Crystal; Space group; Theory; Shear modulus [GPa]; Modulus of elasticity [GPa]; measured
LiHfNi₄; F4̄3m, No. 216; r2SCAN+rVV10; 82; 213; -
rock salt CaS; Fm3̄m, No. 225; r2SCAN+rVV10; 44.5; 108; -
Ag7FeCr8Zr8S32; Fmm2; DFT (r2SCAN); 26; 71; -
CrTi7(CO3)16; P-1; DFT (r2SCAN); 29; 70; -
ordered MgTe₀.₇₅Se₀.₂₅; P4̄m2, No. 115; r2SCAN+rVV10; 14; 37; -
Sr12CaAu7; R-3; DFT (r2SCAN); 9; 24; -
Tl₂PbZrSe₄; C2/c, No. 15; DFT (r2SCAN); 22; 56; -
cubic CsSnBr₃; Pm3̄m, No. 221; r2SCAN+rVV10; 11; 28; -
BiO(NO₃); Pcca, No. 54; r2SCAN+D4; 31; 80; -
Li₂Si₂O₅; Ccc2, No. 37; DFT (r2SCAN); 53; 130; "Young's modulus = 122 GPa (polycrystal, 295 K, ultrasonic resonance); Li2Si2O5 (amorphous): shear modulus = 30 GPa"
HfGeO₄; I4₁/amd, No. 141; DFT (r2SCAN); 95; 251; -
SrMg₈Zn₃Te₁₂; P1, No. 1; r2SCAN+rVV10; 12; 32; -
FePd2Au; P4/mmm; DFT (r2SCAN); 66; 177; -
BaCrO₄; Pnma, No. 62; DFT (r2SCAN); 13; 37; -
hexagonal close-packed Mg; -; DFT (r2SCAN); 22; 55; shear modulus = 17.3 GPa (single crystal, Hill average of measured single-crystal constants), Young's modulus = 44.7 GPa (hexagonal, 298 K)
Bi₃SbTe₆; R3̄m, No. 166; r2SCAN+rVV10; 19; 47; -
Ba₃ZnO₄; Pnma, No. 62; r2SCAN+rVV10; 21; 57; -
Li₂LaGe₂; I4/mmm, No. 139; DFT (r2SCAN); 40; 95; -
PtCuGe₂₄Si₃₂P₆; P1, No. 1; DFT (r2SCAN); 56; 139; -
Ir₈As₂₃N; Pm, No. 6; DFT (r2SCAN); 92; 227; -
Y₂GaAs; Cmcm, No. 63; r2SCAN+rVV10; 50; 123; -
YSc₅Pd₆; P4/mmm, No. 123; DFT (r2SCAN); 39; 105; -
hexagonal La2O3; P-3m1; r2SCAN+rVV10; 46; 122; -
Mg2Ga2Te5; P-3m1; r2SCAN+rVV10; 18; 46; -
TaPd₆Zn; P4/mmm, No. 123; DFT (r2SCAN); 76; 202; -
PbPtS; P2₁3, No. 198; DFT (r2SCAN); 54; 140; -
CeNiRu2B2; Cmmm; DFT (r2SCAN); 119; 301; -
CeRuAsN; P4/nmm, No. 129; r2SCAN+rVV10; 54; 139; -
Y₂Co₂In; Immm, No. 71; DFT (r2SCAN); 35; 91; -
AuAsTe; C2/m, No. 12; r2SCAN+rVV10; 22; 57; -
Ag2ZnSiTe4; I-42m; r2SCAN+rVV10; 16; 43; -
HoZrSb; I4/mmm, No. 139; r2SCAN+rVV10; 45; 115; -